DFT results

Sc5FeSb3 [P6_3/mcm, No. 193] was studied in PBE, where its atomic volume equals 21.2 Å³/atom.
Ba3ZnP2S [P4/mmm, No. 123] (external pressure of 1.5 GPa) was studied in PBE, where its atomic volume equals 32.6 Å³/atom.
Within PBEsol, WNb2Mo3Co7 [R3m, No. 160] is found to have an atomic volume of 12.6 Å³/atom.
AlB5N6 [P-6m2] was studied in PBE+D3(BJ), where its atomic volume equals 10.2 Å³/atom.
When LaIr5 (P6/mmm) is measured, the volume is 17.63 Å³/atom (diffraction). Within r2SCAN, LaIr5 [P6/mmm, No. 191] is found to have an atomic volume of 17.8 Å³/atom.
Within PET-OMat-S+D3(BJ) (machine-learned potential), Cd2SeTe [R3m] (-3% biaxial strain in the (0001) plane) is found to have an atomic volume of 30.5 Å³/atom.
WMoS2Se2 [P-6m2] (-0.75% uniaxial strain along [1-100]) was studied in PBE+D3(BJ), where its atomic volume equals 18.4 Å³/atom.
Within LDA, PrFe2GaBi [I4mm, No. 107] is found to have an atomic volume of 18.5 Å³/atom.